First-principles data

CuNaH2S2 in Pccm, #49 | PBE | lattice parameter a 4.840 angstrom | length of lattice vector b 6.538 angstrom | lattice constant c 6.477 angstrom | ρ 2.474 g/cc | ⟨dNN⟩ 1.778 angstrom
iridium cobalt nickel silicide IrCoNiSi6 in P3m1, #156 | SevenNet-0 (machine-learned potential) | G_Hill 10.70 GPa | modulus of elasticity (Hill average) 31.45 GPa | second-order elastic constant C11 180.5 GPa | second-order elastic constant C12 165.7 GPa | second-order elastic constant C13 160.7 GPa | second-order elastic constant C33 223.2 GPa
Al4GaN5 in R3m, -0.8% biaxial strain in the (0001) plane | PBEsol | me* 0.38 m₀
zirconium niobium nitride ZrNbN2 in P-6m2, #187, +1% biaxial strain parallel to (0001) | r2SCAN | D(E) averaged from about 0.2 eV below to about 0.2 eV above EF 0.421 states/eV per atom | mean magnitude of the group velocity on the Fermi surface 4.036 10⁵ m/s | strain energy per atom 4.367 meV atom⁻¹ | direction-averaged in-plane stress σip (positive for tension) 6.036 GPa
AlB3N3P in Cm, #8, +1% biaxial strain parallel to (001) | PBEsol | longest center-to-vertex distance in the N coordination polyhedron 1.594 angstrom | strain perpendicular to the (001) plane -0.424 %
cristobalite-type GeO2 in P41212, #92 | PBE | average volume per atom 16 Å3/atom [observed: GeO2 (P42/mnm): volume = 9.20 Å³/atom (diffraction)]
gallium indium arsenide GaInAs2 in C2/m, #12 | r2SCAN | formation enthalpy -0.1 eV per atom
Ge3S2Se in P-3m1, #164 | MACE-MPA-0 (machine-learned potential) | G_Hill 32.31 GPa | modulus of elasticity (Hill average) 83.44 GPa | second-order elastic constant C11 107.7 GPa | second-order elastic constant C12 38.36 GPa | second-order elastic constant C13 53.87 GPa | second-order elastic constant C33 91.59 GPa
K2ClBr in R-3m, #166 | PBEsol (remark: doubtful) | hole eff. mass (directional harmonic avg.) 1.621 m₀
CoAl2 intermetallic in P-3m1, #164, 4 GPa | PBEsol | relative volume variation -2.959 %
AlB3N4 in Pmm2, #25, 4.5 GPa | rev-vdW-DF2 | me* 0.90 m₀
rutile (TiO2), -1% biaxial strain parallel to (001) | PBEsol | lowest q = 0 optical phonon frequency ν_opt (minus sign if imaginary) 92.20 cm^-1